DFT results

DFT-r2SCAN gives BaSrBi2O6 (space group P21) a maximum phonon wavenumber of 589 cm⁻¹, a highest LO phonon frequency at Γ of 589 cm⁻¹, a first moment of the normalized phonon density of states of 238 cm⁻¹, a Θ_D from the first moment of the phonon DOS of 456 K, a maximum phonon gap width Δω_max of 0 cm⁻¹ and a phonon zero-point energy E_ZP of 44.2 meV per atom. DFT-r2SCAN predicts that Nd2As4O9 (space group P-1, #2) has a maximum phonon wavenumber of 845 cm⁻¹, a highest LO phonon frequency at Γ of 845 cm⁻¹, a first moment of the normalized phonon density of states of 333 cm⁻¹, a Θ_D from the first moment of the phonon DOS of 638 K, a maximum phonon gap width Δω_max of 30 cm⁻¹ and a phonon zero-point energy E_ZP of 61.9 meV per atom. DFT-r2SCAN gives Cu3CrSe4 (space group P-43m, #215) a maximum phonon wavenumber of 328 cm⁻¹, a first moment of the normalized phonon density of states of 163 cm⁻¹, a Θ_D from the first moment of the phonon DOS of 313 K, a maximum phonon gap width Δω_max of 103 cm⁻¹, a phonon zero-point energy E_ZP of 30.3 meV per atom and a specific isochoric heat capacity c_v at T = 298 K of 0.336 J g⁻¹ K⁻¹. DFT-r2SCAN predicts that TiRuP (space group P-62m) has a maximum phonon wavenumber of 430 cm⁻¹, a first moment of the normalized phonon density of states of 234 cm⁻¹, a Θ_D from the first moment of the phonon DOS of 449 K, a maximum phonon gap width Δω_max of 26 cm⁻¹, a phonon zero-point energy E_ZP of 43.6 meV per atom and a specific isochoric heat capacity c_v at T = 298 K of 0.369 J g⁻¹ K⁻¹. Experiment gives CaBi2 (Cmcm) a Debye temperature of 157 K (orthorhombic ZrSi2 type, single crystal, calorimetric, low-temperature specific heat in 500 Oe). r2SCAN+rVV10 gives CaBi2 (space group Cmcm) a maximum phonon wavenumber of 173 cm⁻¹, a first moment of the normalized phonon density of states of 90 cm⁻¹, a Θ_D from the first moment of the phonon DOS of 172 K, a maximum phonon gap width Δω_max of 20 cm⁻¹, a phonon zero-point energy E_ZP of 16.7 meV per atom and a specific isochoric heat capacity c_v at T = 298 K of 0.160 J g⁻¹ K⁻¹. DFT-r2SCAN predicts that Ba5B4TeO14 (space group P4/mnc, #128) has a maximum phonon wavenumber of 1449 cm⁻¹, a first moment of the normalized phonon density of states of 441 cm⁻¹, a Θ_D from the first moment of the phonon DOS of 846 K, a maximum phonon gap width Δω_max of 223 cm⁻¹, a phonon zero-point energy E_ZP of 82.0 meV per atom and a specific isochoric heat capacity c_v at T = 298 K of 0.387 J g⁻¹ K⁻¹. r2SCAN+rVV10 predicts that KGd2CuSe4 (space group Cmcm, #63) has a maximum phonon wavenumber of 215 cm⁻¹, a highest LO phonon frequency at Γ of 213 cm⁻¹, a first moment of the normalized phonon density of states of 126 cm⁻¹, a Θ_D from the first moment of the phonon DOS of 241 K, a maximum phonon gap width Δω_max of 0 cm⁻¹ and a phonon zero-point energy E_ZP of 23.4 meV per atom. DFT-r2SCAN predicts that KCuSe (space group P63/mmc) has a maximum phonon wavenumber of 219 cm⁻¹, a highest LO phonon frequency at Γ of 211 cm⁻¹, a first moment of the normalized phonon density of states of 126 cm⁻¹, a Θ_D from the first moment of the phonon DOS of 242 K, a maximum phonon gap width Δω_max of 0 cm⁻¹ and a phonon zero-point energy E_ZP of 23.5 meV per atom. DFT-r2SCAN predicts that Cu7Ge (space group Fm-3m) has a maximum phonon wavenumber of 247 cm⁻¹, a first moment of the normalized phonon density of states of 159 cm⁻¹, a Θ_D from the first moment of the phonon DOS of 304 K, a maximum phonon gap width Δω_max of 0 cm⁻¹, a phonon zero-point energy E_ZP of 29.5 meV per atom and a specific isochoric heat capacity c_v at T = 298 K of 0.366 J g⁻¹ K⁻¹. r2SCAN+rVV10 gives lithium formate monohydrate (CH3LiO3) a maximum phonon wavenumber of 3494 cm⁻¹, a highest LO phonon frequency at Γ of 3494 cm⁻¹, a first moment of the normalized phonon density of states of 959 cm⁻¹, a Θ_D from the first moment of the phonon DOS of 1840 K, a maximum phonon gap width Δω_max of 1253 cm⁻¹ and a phonon zero-point energy E_ZP of 178.4 meV per atom. r2SCAN+rVV10 gives Ca3As2P (space group P-62m) a maximum phonon wavenumber of 416 cm⁻¹, a first moment of the normalized phonon density of states of 178 cm⁻¹, a Θ_D from the first moment of the phonon DOS of 341 K, a maximum phonon gap width Δω_max of 114 cm⁻¹, a phonon zero-point energy E_ZP of 33.1 meV per atom and a specific isochoric heat capacity c_v at T = 298 K of 0.464 J g⁻¹ K⁻¹. DFT-r2SCAN predicts that WRu3 (space group Pmmn, #59) has a maximum phonon wavenumber of 253 cm⁻¹, a first moment of the normalized phonon density of states of 172 cm⁻¹, a Θ_D from the first moment of the phonon DOS of 329 K, a maximum phonon gap width Δω_max of 0 cm⁻¹, a phonon zero-point energy E_ZP of 31.9 meV per atom and a specific isochoric heat capacity c_v at T = 298 K of 0.193 J g⁻¹ K⁻¹.